We ran HSE06 on TlAsS2 (Cc) and found that its computed smallest direct gap is 1.99 eV. In experiments on TlAsS2 (lorandite, P21/c), the band gap is 2.25 eV (single crystal, polarized optical spectroscopy). When rhombohedral BiNiO₃ (#161) is calculated with r2SCAN, the mean atomic volume is 11.4 Å^3/atom. When ScGaC (Cmcm) is calculated with r2SCAN, the density is 5.07 g cm⁻³, the E_compound − E_competing phases is 8 meV atom⁻¹, the cohesive energy per atom is 5.35 eV/atom and the Fermi-level density of states is 0.08 per eV per atom. We ran strained cells' stresses (r²SCAN+rVV10) on tetragonal KAgCl₂ (#123) (temperature: 300, carriers: holes, doping: 19) and found that its AMSET input longitudinal modulus is 44 GPa. When Li4CaN2 (I41/amd) is calculated with r2SCAN, the computed bandgap is 1.75 eV. When TlAsTe2 (P21) is calculated with r2SCAN, the net magnetization is 0.00 Bohr magnetons per atom. We ran r²SCAN+rVV10 on 2H-PbI2 (P-3m1) and found that its formation energy is -0.73 eV/atom. Experimentally, it has a formation enthalpy of -175 kJ/mol. When PbSb2O6 (P-31m) (temperature: 300, carriers: holes, doping: 19) is calculated with r2SCAN, the AMSET-calculated p-type mobility at 300 K along the axis with the second-highest mobility is 9 cm²/(V s), the relative contribution of polar optical phonons to hole scattering in the pure crystal at 300 K is 97 %, the polar optical phonon scattering rate of holes in the pure crystal at 300 K is 200.4 per ps, the AMSET-calculated mobility at 300 K for a hole concentration of 10¹⁹ cm⁻³ is 24 cm²/(V s), the electrical conductivity σ computed with AMSET for 10¹⁹ cm⁻³ hole doping at 300 K is 39 S/cm and the dimensionless figure of merit at 300 K, optimized over hole concentration, for an assumed phonon thermal conductivity is 0.18. When orthorhombic Zr₂ReTc₃ (#63) is calculated with r2SCAN, the density is 10.71 g cm⁻³, the E_compound − E_competing phases is -2 meV atom⁻¹, the cohesive energy per atom is 6.65 eV/atom and the Fermi-level density of states is 0.87 per eV per atom. We ran G0W0 from r²SCAN (with r²SCAN's spin-orbit coupling added) on monoclinic HgZnCr₂O₈ (#12) and found that its computed smallest direct gap from G0W0 with spin-orbit coupling is 3.40 eV and its computed energy of the minimum direct gap above E_g in G₀W₀ with SO coupling is 0.12 eV. We ran r2SCAN on cubic Sc₃GaN (#221) and found that its net magnetization is 0.00 Bohr magnetons per atom. When orthorhombic ScBeB₄ (#65) is calculated with PBE, the formation energy is -0.50 eV/atom. When triclinic YBr₄O(ClO₂) (#2) is calculated with HSE06, the computed bandgap is 2.89 eV. We ran r²SCAN+rVV10 on tetragonal NaBeN (#129) and found that its mean atomic volume is 9.2 Å^3/atom. We ran HSE06 on cubic Cd₃SiO₅ (#215) and found that its computed smallest direct gap is 2.62 eV, its density is 6.34 g cm⁻³ and its E_compound − E_competing phases is 96 meV atom⁻¹. When rhombohedral CdI₂ (#166) is calculated with r²SCAN+rVV10, the net magnetization is 0.00 Bohr magnetons per atom. When orthorhombic LiMgVO₄ (#63) is calculated with r2SCAN, the density is 3.04 g cm⁻³, the E_compound − E_competing phases is 134 meV atom⁻¹ and the cohesive energy per atom is 5.36 eV/atom. When Ga2O3 (Ia-3) is calculated with r2SCAN, the mean atomic volume is 9.9 Å^3/atom. Experiment gives Ga2O3 (C2/m) a volume of 10.44 Å³/atom (273 K, diffraction). When tetragonal MoP₂ (#140) is calculated with r2SCAN, the net magnetization is 0.00 Bohr magnetons per atom. When tetragonal K₄O(O₂) (#140) is calculated with r2SCAN, the formation energy is -1.15 eV/atom. We ran r2SCAN on cubic ScMg (#227) and found that its formation energy is 0.09 eV/atom. We ran rev-vdW-DF2 on tetragonal MgIn₂Te₄ (#121) and found that its computed smallest direct gap is 0.60 eV. We ran r2SCAN on CsAgTe (P63/mmc) and found that its net magnetization is 0.00 Bohr magnetons per atom. When orthorhombic Sr₂GaSn (#26) is calculated with r2SCAN, the mean atomic volume is 33.0 Å^3/atom. When gratonite Pb₉As₄S₁₅ is calculated with r²SCAN+rVV10, the formation energy is -0.50 eV/atom. We ran HSE06 on tetragonal Ba₄Hf₃PoO₁₂ (#87) and found that its computed smallest direct gap is 4.51 eV, its computed band gap in the presence of spin-orbit coupling is 3.35 eV, its density is 8.18 g cm⁻³ and its E_compound − E_competing phases is 21 meV atom⁻¹. When tetragonal Zr₄RuPt (#97) (wavelength: 633, thickness: 10) is calculated with r2SCAN, the mean absorption cross section per unit volume of a small sphere in water at wavelengths from 400 to 700 nm is 12.6 μm² per μm³, the mean absorption cross section per unit volume of a small sphere in water at wavelengths from 700 to 1350 nm is 4.3 μm² per μm³ and the average interband ε_2 from 800 to 2500 nm is 48.5. We ran r²SCAN+D4 on HCl (R-3c) and found that its mean atomic volume is 19.7 Å^3/atom. Measurements on HCl (Cmc21) find a volume of 19.77 Å³/atom (diffraction). We ran r2SCAN on orthorhombic NaRhH₃ (#63) and found that its formation energy is -0.26 eV/atom. We ran r²SCAN+rVV10 on triclinic Sr₃OI₃Br (#2) and found that its E_compound − E_competing phases is 33 meV atom⁻¹. We ran r2SCAN on tetragonal Fe₆SnGe (#123) and found that its root mean square Fermi velocity is 6.10 10⁵ m/s and its ω_p↑² − ω_p↓² (↑ majority spin, ↓ minority spin) is 21.9 eV². When tetragonal RbNaO (#129) is calculated with HSE06, the computed bandgap is 3.81 eV.